{"compound": "SiP", "space_group": "P63/mmc", "method": "r2SCAN+D3(BJ)", "calculated band-gap energy [eV]": 0.00, "observed": "SiP (Cmc21): band gap 1.71 eV"}
{"compound": "ZrCoSi2", "space_group": "R-3m", "method": "PBEsol+DMFT", "calculated band-gap energy [eV]": 0.00}
{"compound": "SrAl2S2Se2", "space_group": "Cccm", "system": "on the lattice of SrGa2S2Se2", "method": "HSE12", "calculated band-gap energy [eV]": 4.60}
{"compound": "NaGeCl3", "space_group": "R3c", "system": "+2.25% biaxial strain in the (0001) plane", "method": "vdW-DF2", "calculated band-gap energy [eV]": 3.04}
{"compound": "Mg2Hg3Se3Te2", "space_group": "R3m", "system": "-3% biaxial strain in the (0001) plane", "method": "B3PW91", "calculated band-gap energy [eV]": 0.33}
{"compound": "InZrCu4", "space_group": "F-43m", "method": "MS0", "calculated band-gap energy [eV]": 0.00}
{"compound": "PbCdSnS3", "space_group": "P3m1", "method": "BLYP", "calculated band-gap energy [eV]": 0.47}
{"compound": "Hf2Zr2CN3", "space_group": "Pmmm", "method": "hybrid DFT (HSE06)", "calculated band-gap energy [eV]": 0.00}
{"compound": "chalcopyrite CuGaS2", "system": "-1% uniaxial strain along [110]", "method": "hybrid DFT (HSE06)", "calculated band-gap energy [eV]": 2.17, "observed": "unstrained CuGaS2 (chalcopyrite, I-42d): band gap 2.54 eV (single crystal, 10 K, A-exciton series limit, E parallel c, exciton reflectivity spectra)"}
{"compound": "ScAuS2", "space_group": "R3m", "method": "DFT (PBEsol)", "calculated band-gap energy [eV]": 0.40}
{"compound": "HfRhCo4", "space_group": "F-43m", "method": "DFT (r2SCAN)", "calculated band-gap energy [eV]": 0.00}
{"compound": "SiO2", "space_group": "Cc", "system": "+1.6% biaxial strain in the (010) plane, other dimensions held", "method": "hybrid DFT (HSE06)", "calculated band-gap energy [eV]": 7.44, "observed": "unstrained SiO2 (phase not stated): band gap 9.0 eV (300 K)"}
{"compound": "B4PAsSb2", "space_group": "Pmm2", "system": "at 6 GPa", "method": "DFT (r2SCAN)", "calculated band-gap energy [eV]": 0.29}
{"compound": "Rb2GaScO4", "space_group": "P2/m", "system": "on the lattice of K2GaScO4", "method": "vdW-DF3-opt1", "calculated band-gap energy [eV]": 3.22}
{"compound": "orthorhombic perovskite LaGaO3", "system": "+2.4% shear strain between [100] and [010]", "method": "DFT (LDA)", "calculated band-gap energy [eV]": 3.62, "observed": "unstrained LaGaO3 (orthorhombic perovskite, Pnma): band gap 4.4 eV"}
{"compound": "HfPdAgIn", "space_group": "F-43m", "method": "vdW-DF-cx", "calculated band-gap energy [eV]": 0.00}
{"compound": "Ca2MgPAs", "space_group": "Cmc21", "system": "+0.8% biaxial strain in the (010) plane", "method": "DD-PBE0", "calculated band-gap energy [eV]": 2.03}
{"compound": "NbZr3N4", "space_group": "Pmmm", "system": "on the lattice of HfZr3N4", "method": "SOGGA11", "calculated band-gap energy [eV]": 0.00}
{"compound": "Li2AlGaI8", "space_group": "C2", "system": "-0.75% uniaxial strain along [001]", "method": "hybrid DFT (HSE06)", "calculated band-gap energy [eV]": 3.80}
{"compound": "Na2PbCdCl6", "space_group": "R3", "system": "+1% uniaxial strain along [1-100]", "method": "GW (G0W0@HSE06)", "calculated band-gap energy [eV]": 5.88}
{"compound": "LiZn2InO4", "space_group": "I-42m", "method": "DD-RSH-CAM", "calculated band-gap energy [eV]": 4.12}
{"compound": "FeMo5Ge2", "space_group": "P-4m2", "method": "hybrid DFT (HSE06)", "calculated band-gap energy [eV]": 0.00}
{"compound": "Tl2BaSn2Te4", "space_group": "C2/m", "system": "-1.5% uniaxial strain along [010]", "method": "hybrid DFT (HSE06)", "calculated band-gap energy [eV]": 0.65}
{"compound": "Sr2SnO4", "space_group": "Cmce", "method": "hybrid DFT (HSE06)", "calculated band-gap energy [eV]": 4.67, "observed": "optical gap 4.6 eV (roughly, at an unstated temperature, by optical absorption)"}